compound & symmetry & system & expt. & method & volume [Å³/atom] \\
\hline
La2RhC & Immm & - & - & PBEsol & 25.3 \\
Al3NPAs & Imm2 & - & - & PBEsol & 17.0 \\
Au3 Ge1 Sr2 & R$\bar{3}$m, rhombohedral & - & - & r2SCAN+rVV10 & 22.2 \\
Hf1 Mg1 Pd2 & Fm$\bar{3}$m, cubic & (111) plane strained biaxially by +1% & - & PET-OMat-S (machine-learned potential) & 17.5 \\
Al1 Ca3 Ga2 O14 Si2 Ta1 & C2, monoclinic & - & - & r2SCAN & 12.2 \\
L12 TiPd3 & Pm-3m & -3% uniaxial strain along [111] & unstrained TiPd3 (Pm-3m): volume = 13.94 Å³/atom (diffraction) & MEAM (force field) & 14.8 \\
CaScCu2Pb2 & P-3m1 & +0.5% biaxial strain in the (0001) plane & - & SevenNet-0 (machine-learned potential) & 22.9 \\
barium silicofluoride & R$\bar{3}$m, rhombohedral & - & volume = 13.08 Å³/atom (diffraction) & PET-MAD-S 1.6 (machine-learned potential) & 13.1 \\
Cu1 Pd2 Sn1 & P4/mmm, tetragonal & - & - & r2SCAN & 15.4 \\
NbWSi & Fmmm & - & - & PET-OMat-S (machine-learned potential) & 15.5 \\
Nb1 Pd1 Ti2 & Cmmm, orthorhombic & - & - & r2SCAN & 16.4 \\
N1 Ti1 V2 & P4/nmm, tetragonal & - & - & PBEsol & 11.4 \\
Ga1 In1 Te3 & Cmc2$_1$, orthorhombic & uniaxially strained by +4.5% along [100] & - & rVV10 & 33.8 \\
B8 Ca1 Mg1 Nb2 & Immm, orthorhombic & - & - & PBEsol & 9.8 \\
hexagonal-diamond germanium & P6$_3$/mmc, hexagonal & uniaxially strained by +3% along [1$\bar{1}$00] & unstrained Ge (Fd-3m): volume = 22.64 Å³/atom (298 K, diffraction) & PET-MAD-S 1.6 (machine-learned potential) & 23.4 \\
ordered Mg$_{0.5}$Cd$_{0.5}$SnP$_2$ & I$\bar{4}$, tetragonal & - & - & r2SCAN & 25.2 \\